DFT results

| compound | space group | case | theory | remark | result | measured |
|---|---|---|---|---|---|---|
| tin disulfide | No. 227 | (001) slab, thickness t = 10.4 Å | PET-MAD-S 1.6 (machine-learned potential) | - | E_surf 0.42 J/m² | - |
| Sr2PH | P3m1 | - | DFT-HSE06 | - | calculated bandgap 2.20 eV | - |
| AgMg3 | - | (0001) slab, around 12 angstroms thick, outermost silver swapped out for cadmium | DFT-PBEsol | - | WF 3.99 eV | - |
| vanadium diboride | No. 65 | - | DFT-PBEsol | - | density of states within about 0.4 eV of the Fermi energy 0.402 states/eV per atom | - |
| Mo2SSe2Te | P3m1 | neutral Mo vacancy (next to 3 Se and 3 Te), under +1.6% of biaxial strain in the (0001) plane, 24-atom cell, from the pure elements | MACE-MPA-0+D3(BJ) (machine-learned potential) | - | formation energy E_f 2.79 eV | - |
| La2Co3 | No. 64 | (110) slab, thickness t = 4.3 Å | DFT-PBEsol | - | WF 2.26 eV | - |
| Ba3Au2 | No. 148 | neutral Ba vacancy defect (4-fold site), 30-atom supercell | DFT-PBEsol | - | average nearest-neighbor outward relaxation at the defect site 0.312 Å; largest displacement magnitude among host-lattice atoms 0.549 Å | - |
| CoCuGeSi | Pmn21 | (010) surface, 16.9 Å film | WC | doubtful: it includes the strain energy of another functional's geometry | E_surf 1.83 J/m² | - |
| K3BrI2 | No. 164 | (10-10) slab, thickness t = 4.3 Å | DFT-PBE | - | E_surf 0.19 J/m² | - |
| GeIn2Te4 | - | neutral Te-on-In antisite in a sheet, 28-atom cell | DFT-r2SCAN | - | density of states within about 0.4 eV of the Fermi energy 0.251 states/eV per atom | - |
| copper chromium disulfide | No. 160 | - | SCAN | - | calculated largest E_g near the Fermi energy 0.807 eV; calculated energy of the lowest unoccupied state relative to the highest occupied state 0.807 eV | CuCrS2 (R3m): band gap 0.83 eV (nanostructure, UV-vis-NIR absorption) |
| rh-indium oxide | - | (0001) slab, thickness t = 4.8 Å | PBEsol+D3(BJ) | - | ionization potential (IP) 5.77 eV | In2O3 (Ia-3): ionisation energy 8.15 eV |